Within r2SCAN, OsAs2P2 (space group No. 14) (temperature: 300) is found to have a lattice thermal conductivity along c at 300 K by the Boltzmann equation in r2SCAN of 26.55 W/(m K).

LiCuO2 (lithium copper oxide) (space group No. 12) was studied in r2SCAN, where its shear modulus equals 49 GPa and its Young's modulus equals 125 GPa.

ZnAl2GeN4 (space group No. 111) was studied in DD-RSH-CAM with spin-orbit coupling, where its calculated band gap equals 4.52 eV.

ScSbS3 (space group No. 11) was studied in r2SCAN, where its volume equals 24.1 Å³ per atom.

Mg6As3P (space group P42/nmc) was studied in HSE06, where its calculated band gap equals 1.91 eV.

Ga2SnGeO7 (space group No. 2) was studied in HSE06, where its formation energy equals -1.76 eV per atom.

Mg2Hg2Te3I2 (space group No. 119) (gap: G0W0, wavelength: 193, period: 100, width: 30, height: 150) was studied in r²SCAN+rVV10 with the gap of G0W0@r²SCAN, with independent particles, where its film's refractive index n at 193 nm equals 2.30 and its film's extinction coefficient k at 193 nm equals 1.61.

Within r²SCAN+U, Li6CuB4O10 (space group No. 2) is found to have a density of 2.58 g/cm³ and an energy above competing phases of 6 meV/atom.

Within r2SCAN, KTa(BO3)2 (space group No. 148) is found to have a shear modulus of 37 GPa and a Young's modulus of 92 GPa.

Within HSE06, CaAl2Ge2As4 (space group No. 164) is found to have a volume of 24.3 Å³ per atom.

TlS (thallium monosulfide) (space group No. 225) (start: r²SCAN) was studied in G0W0@r²SCAN, where its lifetime of electrons at 2 eV by G0W0 equals 6.3 fs, its inelastic mean free path of electrons at 2 eV by G0W0 equals 3.5 nm, its lifetime of holes at 2 eV by G0W0 equals 6.0 fs, its inelastic mean free path of holes at 2 eV by G0W0 equals 3.7 nm and its inelastic mean free path of electrons at 5 eV by G0W0 equals 2.1 nm.

Ag2Mg5Cd3I12Br6 (space group No. 150) was studied in r²SCAN+rVV10, where its volume equals 31.4 Å³ per atom.

Within r²SCAN+rVV10, AuAlSnTe4 (space group Imma) is found to have a free path beyond which half of the heat is carried at 300 K by the Boltzmann equation in r2SCAN of 13.7 nm and a share of the heat-carrying phonons' scattering that is by four-phonon collisions at 300 K by the Boltzmann equation in r2SCAN of 15.6 %.

GeAs4Se8 (space group No. 216) was studied in r²SCAN+rVV10, where its formation energy equals -0.13 eV per atom.

Within r2SCAN, Tb5YN4 (terbium yttrium nitride) (space group No. 166) (remark: 4f moments left out; the magnetic order is undecided) is found to have a net magnetic moment of 0.00 μB per atom.

Na4Eu(CN2)3 (space group No. 229) was studied in PBEsol+U (remark: without LO-TO splitting), where its highest zone-center phonon frequency equals 2017 cm⁻¹.

SrMn(CO3)2 (space group R-3c) was studied in r²SCAN+U, where its lowest optical vibration equals 53 cm⁻¹.

Within r²SCANh, BaCd(O2)2 (space group No. 88) is found to have a calculated band gap of 2.70 eV.

Within r²SCAN, at 300 K with vibrations, YAsO4 (yttrium orthoarsenate) (space group No. 14) is found to have a volume at 300 K with vibrations by r2SCAN of 12.49 Å³ per atom. In experiments on YAsO4 (I41/amd), the volume is 12.40 Å³/atom (diffraction).

AuSiAs (space group No. 160) was studied in HSE06+D3, where its calculated least direct gap equals 1.82 eV, its calculated band gap with spin-orbit coupling equals 0.87 eV, its density equals 7.66 g/cm³ and its energy above competing phases equals 102 meV/atom.

Y2Sc3Se5 (yttrium scandium selenide) (space group No. 166) was studied in r2SCAN, where its shear modulus equals 45 GPa and its Young's modulus equals 115 GPa.

ordered Ti5Ge0.5Si2.5 (space group No. 97) was studied in r2SCAN, where its formation energy equals -0.75 eV per atom.

Wadsley–Roth Nb12WO33 was studied in r²SCAN with the gap of HSE06, with independent particles, where its film's extinction coefficient k at 248 nm equals 0.58 and its film's refractive index n at 248 nm equals 3.01.

intermetallic La3Cu3Bi4 (space group No. 220) (temperature: 900, bands: hse06, carriers: holes, doping: 19) was studied in AMSET without the carriers' screening of phonons (r²SCAN's bands fitted to HSE06's, with spin-orbit coupling), where its Seebeck coefficient with 10¹⁹ holes per cm³ at 900 K by AMSET equals -1 μV/K, its peak power factor with holes at 900 K by AMSET equals 91.4 μW/(cm K²), its peak power factor with holes at 900 K by AMSET along the best axis equals 91.4 μW/(cm K²), its ratio of the best axis's peak power factor with holes at 900 K by AMSET to the worst axis's at that doping equals 1.0 and its peak figure of merit with holes at 900 K for an assumed lattice equals 1.68.